DFT results

r²SCAN+rVV10 run on K3CrPu3S8 (#166) finished: volume = 26.6 Å³ per atom
r2SCAN run on Mo6Mn6P7 (#174) finished: volume = 13.7 Å³ per atom
r²SCAN+rVV10 run on C6H13O3P (P21/m) finished: volume = 8.2 Å³ per atom [experimental value: volume = 8.77 Å³/atom (203 K, diffraction)]
r2SCAN run on Bi2AuNpO8 (P-1) finished: volume = 14.9 Å³ per atom
r2SCAN run on YMg4Ga2 (Cmmm) finished: volume = 21.6 Å³ per atom
r2SCAN run on Li2CaMg10 (#69) finished: volume = 23.6 Å³ per atom
r2SCAN run on ScGa6Al (#123) finished: volume = 17.1 Å³ per atom
r²SCAN+rVV10 run on CsCeVS4 (#11) finished: volume = 28.2 Å³ per atom
r²SCAN+rVV10 run on Sr3Ca3TiS8 (#166) finished: volume = 25.3 Å³ per atom
r2SCAN run on RbReO4 (I41/a) finished: volume = 18.8 Å³ per atom
r2SCAN run on Nb5Ga (#65) finished: volume = 17.5 Å³ per atom
r2SCAN run on NaBaAsF6 (#149) finished: volume = 17.3 Å³ per atom
r2SCAN run on Nb9Mn2Ge8 (#62) finished: volume = 16.4 Å³ per atom [experimental value: volume = 16.22 Å³/atom (diffraction)]
r2SCAN run on MnScCr2Se6 (R3) finished: volume = 21.4 Å³ per atom
r²SCAN+U run on CrGeWO6 (P42nm) finished: volume = 10.2 Å³ per atom
r2SCAN run on La2MgRh4Si3 (#115) finished: volume = 18.0 Å³ per atom
r2SCAN run on Bi2MoO6 (#121) finished: volume = 15.6 Å³ per atom [experimental value: Bi2MoO6 (Pca21): volume = 13.62 Å³/atom (diffraction)]
r2SCAN run on Hf4RhGa (#97) finished: volume = 19.2 Å³ per atom
r2SCAN run on V4MoCr3 (#47) finished: volume = 13.1 Å³ per atom
r2SCAN run on BaAlSi (#194) finished: volume = 27.9 Å³ per atom
r²SCAN+rVV10 run on Na2CaI2Br2 (#12) finished: volume = 32.8 Å³ per atom
r²SCAN+rVV10 run on C14H18MgO6 (#14) finished: volume = 8.6 Å³ per atom
r2SCAN run on FeGa2Se3S (P1) finished: volume = 23.6 Å³ per atom
r²SCAN+rVV10 run on SrPtSb (#194) finished: volume = 26.7 Å³ per atom
r2SCAN run on Pd7AgAu4 (#2) finished: volume = 15.9 Å³ per atom
r2SCAN run on LaYAu4 (#12) finished: volume = 22.7 Å³ per atom
r2SCAN run on In2GeF6 (#164) finished: volume = 15.9 Å³ per atom
r²SCAN+rVV10 run on La4SbP2 (Cmcm) finished: volume = 31.1 Å³ per atom
r²SCAN+rVV10 run on C13H13AgN6O4 (#2) finished: volume = 9.4 Å³ per atom
r2SCAN run on SrFeCoP2 (#119) finished: volume = 16.3 Å³ per atom
r2SCAN run on MgPdAl2 (#63) finished: volume = 17.1 Å³ per atom
r2SCAN run on SrRhO2 (#63) finished: volume = 15.1 Å³ per atom